Calculated properties

1. Co4Pd3Ni3 in P3m1, trigonal, uniaxially strained by +2% along [11-20], zero transverse strain: BEEF-vdW magnetization M 1.0 Bohr magnetons per atom
2. SrPtGe3 in I4mm: GGA-PBEsol near-Fermi-level density of states (DOS, window half-width ≈ 0.2 eV) 0.326 states/eV per atom
3. SrHfO3 in Cmcm, orthorhombic, uniaxial strain ε = +2% along [100]: HSE calculated direct band gap 4.954 eV, energy relative to the unstrained structure 1.971 meV/atom, axial stress under uniaxial loading (tensile positive) 1.643 GPa; vs experiment: SrHfO3 (Pnma): band gap 6.1 eV (film, spectroscopic ellipsometry)
4. 1T-Lu2CCl2: LDA average volume per atom 19 Å³/atom
5. ScRuZn5 in P4/mmm, +2.4% biaxial strain in the (001) plane: MN12-SX near-Fermi-level density of states (DOS, window half-width ≈ 0.2 eV) 0.433 states/eV per atom
6. HfZrTaTe6 in Cm, monoclinic: r²SCAN+D3(BJ) near-Fermi-level density of states (DOS, window half-width ≈ 0.2 eV) 0.426 states/eV per atom, arithmetic mean of the Voigt and Reuss shear moduli 22.05 GPa, Hill Young's modulus EH 53.06 GPa, Poisson's ratio (Hill) 0.203
7. C6H18N8O6Te2 in P-1, triclinic: rVV10 E_f -0.5 eV per atom
8. MgMoN2 in R-3m, rhombohedral, with the lattice vectors of MgTiN2: HSE calculated bandgap 0.0 eV
9. V4TiSSe9 in P3m1, trigonal: LDA magnetization M 0.2 Bohr magnetons per atom
10. Cs2In2Bi2S in I4/mmm, tetragonal: PET-MAD-S 1.6 (machine-learned potential) average volume per atom 39 Å³/atom
11. Pd2AlSi in P2_1/c, monoclinic: GGA-PBEsol E_f -0.7 eV per atom
12. K2CeCu2S4 in C2/m, monoclinic: SG4 (remark: doubtful: it includes the strain energy of another functional's geometry) E_f -1.1 eV per atom
13. CdO in P63mc: GGA-PBEsol E_f -1.0 eV per atom; vs experiment: CdO (Fm-3m): formation enthalpy -1.339 eV/atom (298 K, Kubaschewski thermochemical tables)
14. Ag2HgSnS3Se in Pc, monoclinic: HSE (remark: doubtful: it includes the strain energy of another functional's geometry) total-energy difference E − E(ordered Cm) 80.22 meV/atom
15. K4F3Br in Pmmm, orthorhombic: r²SCAN E_f -2.6 eV per atom
16. Ni2Ag3 in I4/mmm, tetragonal: HSE (remark: doubtful: the cell isn't fully relaxed) magnetization M 0.4 Bohr magnetons per atom
17. RbNa2Bi in Pmmn, orthorhombic: r²SCAN E_f -0.5 eV per atom
18. Cu2ZrSe2Te in Imm2: HSE (remark: doubtful) mh* (harmonic average over directions) 0.699 m₀
19. Al2Ge2Te7 in C2/m, monoclinic: GGA-PBEsol mean distance between the aluminum site and the 4 closest atoms 2.788 Å
20. VMo7 in P4/mmm: r²SCAN near-Fermi-level density of states (DOS, window half-width ≈ 0.2 eV) 0.513 states/eV per atom
21. RuRh4Si5 in Cmmm: vdW-DF2 (remark: doubtful: it includes the strain energy of another functional's geometry) E_f -0.1 eV per atom
22. CTe2 in Pnma: HSE06+D3 lowest ω_opt(Γ) (< 0 if imaginary) 10.14 cm⁻¹
23. CuSnSiP3 in Cm: r²SCAN average volume per atom 20 Å³/atom
24. Mg2Cd2SSe3 in P3m1, trigonal: r²SCAN incompressibility 53 GPa
25. LiTaO2 in R3m: LDA average volume per atom 9 Å³/atom
26. InGaAl5P7 in R3m, rhombohedral: GGA-PBEsol εs 11
27. InAl3NAs3 in Pmm2, orthorhombic: r²SCAN arithmetic mean of the Voigt and Reuss shear moduli 45.31 GPa, Hill Young's modulus EH 115.8 GPa, Poisson's ratio (Hill) 0.277, Vickers hardness predicted by an empirical model 6.842 GPa, polycrystalline longitudinal sound velocity 5.704 km/s
28. Cu5Co2Ni5 in C2/m: HSE calculated bandgap 0.0 eV
29. Li2AgAsSeS3 in Cm, monoclinic, (100)-plane biaxial strain: +2.4%: HSE12 calculated direct band gap 3.096 eV
30. CuFeBr2I2 in P1, triclinic, (001)-plane biaxial strain: +2%: GW (G0W0@r²SCAN) calculated bandgap 2.0 eV
31. AuSi4Sb2 in C2/m, monoclinic, (001)-plane biaxial strain: -1%: LDA near-Fermi-level density of states (DOS, window half-width ≈ 0.2 eV) 0.316 states/eV per atom, energy relative to the unstrained structure 2.245 meV/atom, average of the two in-plane principal stresses (tension taken as positive) -1.789 GPa
32. UPt2In in I4/mmm, +3% biaxial strain in the (001) plane: GGA-PBEsol magnetization M 0.0 Bohr magnetons per atom